Computed values

formula & space group & system & observed & theory & computed band gap [eV] \\
\hline
barium trisulfide (BaS$_{3}$) & No. 63 & on the lattice of BaSe3 & BaS3 (P-421m): band gap = 2.51 eV (nanostructure, diffuse reflectance) & M06-2X & 4.22 \\
LiAgGeO$_{3}$ & No. 19 & - & - & HSE & 2.53 \\
CoNiSn$_{4}$ & No. 123 & - & - & HSE & 0.00 \\
Y3SbS2 & Immm & - & - & HSE & 0.00 \\
GeSnSSe & No. 8 & - & - & GGA-PBEsol & 0.49 \\
RuNi2Cu & P-6m2 & -2.25% uniaxial strain along [1-100] & - & OFR2 & 0.00 \\
Ge$_{7}$S$_{3}$Se$_{4}$ & No. 160 & - & - & DFT-LDA & 0.29 \\
CuPd$_{2}$In & No. 225 & - & - & OFR2 & 0.00 \\
Ga3AlAs2Sb2 & R3m & -1% uniaxial strain along [1-100] & - & GAM & 0.00 \\
kesterite Ag$_{2}$ZnSiS$_{4}$ & - & - & Ag2ZnSiS4 (Pc): optical gap = 3.28 eV (at an unstated temperature, by diffuse reflectance spectroscopy) & GGA-PBEsol & 1.57 \\
Mg2Zn3STe4 & R3m & +0.5% biaxial strain in the (11-20) plane & - & HSE & 2.07 \\
In$_{2}$AlGaSe$_{4}$ & No. 121 & - & - & DFT-LDA & 0.00 \\